First-principles data

Q: What does DFT (r2SCAN) give for Ba6NpO8 (Fm-3m, #225)?
A: The formation enthalpy is -2.96 eV atom⁻¹.

Task: estimate the DFT (r2SCAN) result for ScPt2In2 (Pmmn, #59).
Answer: formation enthalpy -0.89 eV atom⁻¹

Task: estimate the hybrid DFT (HSE06) result for zircon-type tantalum borate.
Answer: formation enthalpy -2.80 eV atom⁻¹

Task: estimate the DFT (r2SCAN) result for CaCu2Si (P63/mmc, #194).
Answer: formation enthalpy -0.35 eV atom⁻¹

Q: What does r²SCAN+U give for MgTiV(PO4)3 (R3c, #161)?
A: The formation enthalpy is -2.77 eV atom⁻¹.

Task: estimate the rev-vdW-DF2 result for GeSiTe3 (R3).
Answer: formation enthalpy 0.01 eV atom⁻¹

Q: What does DFT (r2SCAN) give for Ba4Nb2O9 (P-6, #174)?
A: The formation enthalpy is -3.14 eV atom⁻¹.

Task: estimate the hybrid DFT (HSE06) result for Mg2Ge3O8 (C2/m).
Answer: formation enthalpy -2.06 eV atom⁻¹

Task: estimate the r²SCAN+U result for LiNbO3-type FeScO3.
Answer: formation enthalpy -2.79 eV atom⁻¹

Q: What does DFT (r2SCAN) give for MgIn5O8 (F-43m)?
A: The formation enthalpy is -1.89 eV atom⁻¹.

Task: estimate the hybrid DFT (HSE06) result for CaAu2O4 (I41/a).
Answer: formation enthalpy -1.02 eV atom⁻¹

Task: estimate the DFT (r2SCAN) result for AuCu3-type USn3.
Answer: formation enthalpy -0.25 eV atom⁻¹
Experimentally, USn3 (Pm-3m) has a formation enthalpy of -96.6 kJ/mol (298 K).

Task: estimate the r²SCAN+rVV10 result for Ba2AsCl (R-3m, #166).
Answer: formation enthalpy -2.03 eV atom⁻¹

Q: What does DFT (r2SCAN) give for titanium oxysulfate (C2/c, #15)?
A: The formation enthalpy is -2.22 eV atom⁻¹.
When TiO(SO4) (phase not stated) is measured, the formation enthalpy is -1637 kJ/mol (298 K).

Task: estimate the DFT (r2SCAN) result for antiperovskite Y3InC.
Answer: formation enthalpy -0.69 eV atom⁻¹

Q: What does DFT (r2SCAN) give for hafnium titanate (P2/c, #13) (non-spin-polarized)?
A: The formation enthalpy is -3.54 eV atom⁻¹.
Experiment gives HfTiO4 (orthorhombic alpha-PbO2 type, disordered, Pbcn) a formation enthalpy of -2034 kJ/mol, or -3.513 eV/atom (powder, 298 K, oxide-melt solution calorimetry with tabulated oxide enthalpies).